Calculated properties

CrFeO3 [R32, rhombohedral] | PET-OMat-S (machine-learned potential) | min. optical phonon freq. at Γ (imag. as negative): 181.5 1/cm
ordered Cd0.25Zn0.75Se0.25S0.25Te0.5 [Cm, monoclinic] | GGA-PBEsol | theoretical Eg: 0.69 eV
hcp Ru [P63/mmc], at 4 GPa | GGA-PBE | volume per atom: 13.6 Å³/atom [experiment: Ru (P63/mmc) at ambient pressure: volume = 13.55 Å³/atom (diffraction)]
FeNiB2 [I41md] | GGA-PBEsol | electronic DOS in a window of about ±0.4 eV centered on the Fermi energy: 0.507 states/eV per atom | spin polarization near EF: -40.92 % | largest single-site spin moment (m_max): 0.835 μ_B | configurational energy (I-4m2 ordering taken as zero): -7.516 meV atom⁻¹
CaO3Zn2 [C2, monoclinic] | rigid-ion Morse (force field) | Voigt–Reuss–Hill shear modulus: 21.34 GPa | Young's modulus E in the Hill approximation: 60.33 GPa
O6PbSrZr2 [Fm-3m, cubic] | MACE-MPA-0 (machine-learned potential) | E_form: -2.95 eV atom⁻¹
ordered Zr0.25Ti0.75O2 [P2/m, monoclinic], +3% (100) biaxial strain | GGA-PBE | direction-averaged hole mass mh (harmonic mean): 2.520 m0 | E(ε) − E(0): 18.53 meV atom⁻¹ | mean in-plane stress σ∥ (positive = tensile): 8.930 GPa
SiO2 [I41/amd] | LAK (remark: doubtful: it includes the strain energy of another functional's geometry) | total energy with respect to the I4/mmm structure: 255.1 meV atom⁻¹
TaNbN2 [C2], +1% biaxial strain in the (010) plane | GGA-PBE | volume per atom: 11.7 Å³/atom
O4VW [Pmn21, orthorhombic], +3% biaxial (010) strain at constant perpendicular cell length | GGA-PBE | net magnetization: 0.33 μB/atom
Pt2Se4Te2V [P-3m1, trigonal], under 4 GPa pressure | PBE+D3(BJ) | electronic DOS in a window of about ±0.2 eV centered on the Fermi energy: 0.471 states/eV per atom | spin polarization near EF: 67.28 % | largest single-site spin moment (m_max): 1.655 μ_B
HfPtS4 [P2/m, monoclinic], -0.8% [001] uniaxial strain | PBE+D3(BJ) | direction-averaged hole mass mh (harmonic mean): 0.550 m0 | E(ε) − E(0): 0.414 meV atom⁻¹ | uniaxial stress (tension positive): -0.728 GPa